{"formula": "tetragonal NaNbO3", "sg": "P4/mbm", "case": "+1% biaxial strain in the (100) plane", "xc": "GGA-PBEsol", "computed min. direct gap [eV]": 1.915, "measured": "unstrained NaNbO3 (Pbcm): smallest direct gap 4.45 eV (295 K, spectroscopic ellipsometry)"}
{"formula": "Ga₂InSb₂As", "sg": "P3m1, #156", "case": "at 6 GPa", "xc": "PBE0@PBE", "computed min. direct gap [eV]": 1.627}
{"formula": "GaAlN₂", "sg": "Pmn2₁, #31", "case": "+1.6% biaxial strain in the (001) plane, other dimensions held", "xc": "HSE06@PBE", "computed min. direct gap [eV]": 3.809}
{"formula": "ScLuAl₂O₆", "sg": "I-42m, #121", "xc": "r²SCAN+rVV10", "computed min. direct gap [eV]": 3.508}
{"formula": "orthorhombic barium titanium oxide", "xc": "PBE0", "computed min. direct gap [eV]": 4.726, "measured": "BaTiO3 (P4mm): smallest direct gap 3.05 eV (298 K, optical absorption)"}
{"formula": "wurtzite lithium bromide", "xc": "GGA-PBEsol", "computed min. direct gap [eV]": 4.827, "measured": "LiBr (rock salt, Fm-3m): band gap 7.6 eV (mostly low-temperature values)"}
{"formula": "C", "sg": "Fd-3m", "case": "-2% biaxial strain in the (001) plane", "xc": "HSE06@PBE", "computed min. direct gap [eV]": 6.809, "measured": "unstrained C (Fd-3m): smallest direct gap 7.3 eV (ultraviolet reflectance with Kramers-Kronig analysis)"}
{"formula": "24R-zinc(II) sulfide", "case": "+2% uniaxial strain along [0001], other dimensions held", "xc": "DFT-LDA", "computed min. direct gap [eV]": 1.812, "measured": "unstrained ZnS (cubic, F-43m): band gap 3.68 eV (298 K)"}